First-principles data

HSE06+D3 predicts that TeAsCl [P6_3mc, No. 186] (-2.4% uniaxial strain parallel to [1-100]) has a mean strain normal to the load axis of 0.645 %. PET-MAD-S 1.6 (machine-learned potential) predicts that CsBiSeTe [R3m, No. 160] has an elastic stiffness c44 of 19.11 GPa, a Poisson's ratio νH in the Hill approximation of 0.275, a longitudinal sound speed in the polycrystalline material of 2.829 km/s, a transverse sound velocity vt of the polycrystalline aggregate of 1.576 km/s and a θD from the mean sound velocity of 155.7 K. PBEsol predicts that thortveitite-type lutetium pyrosilicate ((100) in-plane biaxial strain of +3%) has an E_strained − E_unstrained of 14.68 meV per atom and a mean biaxial stress (tension positive) of 6.272 GPa. HSE06 gives HfAl2Si [Cmcm, No. 63] a formation energy per atom of -0.4 eV per atom. r2SCAN+D3(BJ)-ATM predicts that titanium diselenide (TiSe2) [I4_1/amd, No. 141] has a mean atomic volume of 22 A^3/atom. Experiment gives TiSe2 (P-3m1) a volume of 21.60 Å³/atom (diffraction). TASK gives CsRb3H4Po4 [Imm2, No. 44] a density of states within about 0.4 eV of the Fermi energy of 0.433 states/eV per atom. r2SCAN+SOC gives ordered W0.75Mo0.25N [Pm, No. 6] a computed VBM–CBM gap of 0.0 eV. HSE12 predicts that K2Li2ZrSe4 [C2/m, No. 12] has a computed VBM–CBM gap of 2.0 eV. SevenNet-0 (machine-learned potential) predicts that La6AsP3Se2 [C2, No. 5] has a Voigt–Reuss–Hill shear modulus of 29.20 GPa, a VRH-averaged elastic modulus E of 76.65 GPa, a max. Γ phonon freq. (computed cell) of 250.6 cm^-1, an enthalpy of mixing ΔH_mix from the Immm end members La3As2Se and La3P2Se of 0.607 meV per atom, a Poisson's ratio νH in the Hill approximation of 0.312 and a longitudinal sound speed in the polycrystalline material of 4.349 km/s. r²SCAN predicts that TaAlF6 [Fm-3m, No. 225] has a formation energy per atom of -2.9 eV per atom. PBEsol gives CsAg2CeCl6 [R3, No. 146] a magnetization M of 0.1 Bohr magnetons per atom. PET-OMat-S (machine-learned potential) gives ZrTiAg [I4mm] (+1% uniaxial strain along [100]) a wavenumber of the lowest-lying optical phonon at the Brillouin zone centre (negative if imaginary) of 115.0 cm^-1. HSE06 gives ScIn3O6 [R3, No. 146] a me* of 0.29 m_0. r²SCAN predicts that Ba4Mg2AgAuSn4 [Imm2, No. 44] has a wavenumber of the lowest-lying optical phonon at the Brillouin zone centre (negative if imaginary) of 42.90 cm^-1. r²SCAN gives CaNi2P2 [I4/mmm, No. 139] a mean atomic volume of 14 A^3/atom. r2SCAN+rVV10 predicts that Tl2SrPb2Se4 [C2/m, No. 12] has a harmonic average of the effective mass of holes over crystal directions of 0.505 m_0. PBEsol predicts that Mg4PdGa [I422] has a bulk elastic modulus of 62 GPa. LDA gives AlB2-type calcium disilicide (at a pressure of 5 GPa) (remark: without LO-TO splitting) a maximum zone-center phonon frequency (no LO-TO splitting) of 464 cm^-1. Experiment gives CaSi2 (layered Zintl phase, R-3m) at ambient pressure a highest zone-centre phonon of 415 cm⁻¹ (powder, Raman spectroscopy). N12-SX gives PbGeO4 [Pnc2] (on the lattice of SnGeO4) a computed min. direct gap of 2.718 eV. PBEsol gives Ag2Rh3Zn [P4/mmm, No. 123] (using the Ag2Cu3Zn cell parameters) a wavenumber of the lowest-lying optical phonon at the Brillouin zone centre (negative if imaginary) of 98.00 cm^-1. HSE06 predicts that LiCa2AgBr6 [R3, No. 146] (using the LiCa2AgCl6 cell parameters) has a computed min. direct gap of 5.015 eV. PBEsol predicts that RuAsSe [P2_1/c, No. 14] (remark: without LO-TO splitting) has a maximum zone-center phonon frequency (no LO-TO splitting) of 311 cm^-1. PBEsol gives RbSrCaO6I [R3, No. 146] a static dielectric constant κ of 9. PBEsol predicts that Be3HgTe4 [P-43m, No. 215] has a Δn (ne − no) of 0.000. LDA gives KInO2 [P6_3/mmc, No. 194] ((11-20) in-plane biaxial strain of +2%) a mean atomic volume of 14 A^3/atom. PET-MAD-S 1.6 (machine-learned potential) gives LiSrSb [P4/nmm, No. 129] a Voigt–Reuss–Hill shear modulus of 27.56 GPa, a VRH-averaged elastic modulus E of 65.62 GPa, an elastic stiffness c11 of 74.85 GPa, an elastic stiffness c12 of 15.56 GPa, an elastic stiffness c13 of 23.47 GPa and an elastic stiffness c33 of 47.47 GPa. HSE06 predicts that Rb2KNbO4 [I-42m, No. 121] has a me* of 0.60 m_0. LDA gives Y2In [P6_3/mmc, No. 194] (-1.2% uniaxial strain parallel to [1-100]) a density of states within about 0.2 eV of the Fermi energy of 1.456 states/eV per atom. LDA gives CuAlI4 [I-4, No. 82] a mean atomic volume of 33 A^3/atom. PET-MAD-S 1.6 (machine-learned potential) gives La2AgAu [R3m] (remark: without LO-TO splitting) a maximum zone-center phonon frequency (no LO-TO splitting) of 117 cm^-1. PET-OMat-S (machine-learned potential) gives BaNiCuSi [P6_3mc, No. 186] a formation energy per atom of -0.3 eV per atom. MACE-MPA-0 (machine-learned potential) predicts that Hf2CP [P6_3/mmc, No. 194] (remark: without LO-TO splitting) has a maximum zone-center phonon frequency (no LO-TO splitting) of 437 cm^-1.